LAK gives rhombohedral CsYTe3O8 [R-3, #148] a calculated minimum direct band gap of 4.04 eV. QSGW with the vertex predicts that Nowotny–Juza LiCdP (r2SCAN-optimized structure) has a calculated minimum direct band gap of 1.49 eV. Experiment gives it a band gap of 1.3 eV (half-Heusler). DFT-HSE06 gives tetragonal zinc arsenide Zn3As2 [P4_2/nmc, #137] (r2SCAN-optimized structure) a calculated minimum direct band gap of 0.62 eV. Experiment gives Zn3As2 (I41/acd) a band gap of 1.0 eV. rev-vdW-DF2 gives monoclinic HfO2 [P21/c] a calculated minimum direct band gap of 4.04 eV. Experimentally, it has a smallest direct gap of 5.61 eV (monoclinic, powder, 300 K, diffuse reflectance). an optimally tuned hybrid with spin-orbit coupling gives B1 CsF (r2SCAN-optimized structure) a calculated minimum direct band gap of 10.01 eV. DFT-HSE06 gives monoclinic indium sulfide In6S7 [P2_1/m, #11] (r2SCAN-optimized structure) a calculated minimum direct band gap of 0.81 eV. Measurements on it find a band gap of 0.64 eV (single crystal, electrical conductivity and Hall coefficient against temperature). CAM-B3LYP gives vacancy-ordered double perovskite Cs2TeI6 (at the r2SCAN+rVV10 geometry) a calculated minimum direct band gap of 4.29 eV. DFT-HSE06 predicts that SrB6 [Pm-3m] (on the r2SCAN structure) has a calculated minimum direct band gap of 0.41 eV. In experiments on it, the band gap is 1.15 eV (cubic hexaboride, single crystal, ARPES). G0W0 from r2SCAN, plus r2SCAN's shift by spin-orbit coupling gives KSbSe2 [P-1] (on the r2SCAN+rVV10 structure) a calculated minimum direct band gap of 2.45 eV. LC-ωPBE gives monoclinic NaSbS2 (r2SCAN-optimized structure) a calculated minimum direct band gap of 5.85 eV. In the lab, NaSbS2 (alloy, Fm-3m) shows a smallest direct gap of 2.0 eV (film, optical absorption). DFT-HSE06 gives 2H-SnS2 (at the r2SCAN+rVV10 geometry) a calculated minimum direct band gap of 2.74 eV. When it is measured, the smallest direct gap is 2.88 eV (CdI2 type (C6), direct transition, optical absorption). HSE06+D3 predicts that TlGaTe2 [I4/mcm] has a calculated minimum direct band gap of 0.67 eV. G0W0 from PBE predicts that monoclinic ZnB12O14(OH)10 [P2_1/c, #14] (at the r2SCAN+rVV10 geometry) has a calculated minimum direct band gap of 9.25 eV. BLYP predicts that orthorhombic barium silver tin sulfide BaAg2SnS4 [I222, #23] has a calculated minimum direct band gap of 1.17 eV. PBE0 gives cubic erbium palladium antimonide ErPdSb [F-43m, #216] (remark: 4f levels left out) a calculated minimum direct band gap of 1.82 eV. G0W0 from HSE06 gives Cs3Sb2I9 [P-3m1] (on the r2SCAN+rVV10 structure) a calculated minimum direct band gap of 2.52 eV. DFT-r2SCAN predicts that wurtzite ZnS [P6_3mc, #186] has a calculated minimum direct band gap of 2.77 eV. As measured, it has a band gap of 3.91 eV (2H, 2 K, gap at Gamma). PBE0 predicts that orthorhombic CrOCl [Pmmn, #59] has a calculated minimum direct band gap of 4.37 eV. Experiment gives it a band gap of 2.8 eV (bulk). HISS predicts that Pb7O4(BO3)Br3 [C2/c] (on the r2SCAN structure) has a calculated minimum direct band gap of 3.23 eV. DFT-HSE06 gives monoclinic KCu4AsS4 [P2_1, #4] a calculated minimum direct band gap of 2.49 eV. PBE0 predicts that Ni3TeO6 [R3] (on the r2SCAN+U structure) has a calculated minimum direct band gap of 4.19 eV. In experiments on it, the optical gap is 2.6 eV (roughly, the onset of strong interband transitions, at 4.2 and 300 K, from optical transmittance, on a single crystal). DD-r2SCANH with spin-orbit coupling predicts that Cs2AgInCl6 double perovskite [Fm-3m, #225] (at the r2SCAN+rVV10 geometry) has a calculated minimum direct band gap of 3.79 eV. DFT-HSE06 gives orthorhombic cesium lutetium selenide CsLu7Se11 [Cmce, #64] (at the r2SCAN+rVV10 geometry) a calculated minimum direct band gap of 2.37 eV. r2SCAN0 gives monoclinic potassium molybdenum oxide K2Mo3O10 [C2/c, #15] a calculated minimum direct band gap of 6.08 eV. r2SCAN+D4 gives orthorhombic Ba3Tb2P4S16 [Pbcn, #60] (remark: 4f levels left out) a calculated minimum direct band gap of 2.72 eV. HSE06, corrected for spin-orbit coupling gives monoclinic thallium tin sulfide Tl2SnS3 [C2/m, #12] a calculated minimum direct band gap of 1.68 eV. In the lab, it shows a band gap of 1.44 eV (monoclinic). B3LYP predicts that orthorhombic Ag8GeS6 (remark: it relaxed far from the starting structure) has a calculated minimum direct band gap of 1.84 eV. In experiments on Ag8GeS6 (Pna21), the band gap is 1.39 eV (single crystal, photocurrent quantum yield spectra). DFT-PBEsol gives BiCu3S3 [P212121] (remark: it relaxed far from the starting structure) a calculated minimum direct band gap of 0.80 eV. In the lab, BiCu3S3 (P212121) shows a smallest direct gap of 1.18 eV (film, 80 K, optical absorption onset). LC-ωPBE gives orthorhombic cesium cadmium telluride Cs2Cd3Te4 [Ibam, #72] (at the r2SCAN+rVV10 geometry) a calculated minimum direct band gap of 6.87 eV. When it is measured, the band gap is 2.45 eV (single crystal, direct, undoped). DFT-HSE06 gives aragonite CaCO3 a calculated minimum direct band gap of 6.27 eV. DFT-HSE06 predicts that orthorhombic CaBr2 has a calculated minimum direct band gap of 5.87 eV. GLLB-SC predicts that monoclinic thallium copper niobium selenide Tl3CuNb2Se12 [P2_1/c, #14] (at the r2SCAN+rVV10 geometry) has a calculated minimum direct band gap of 1.78 eV.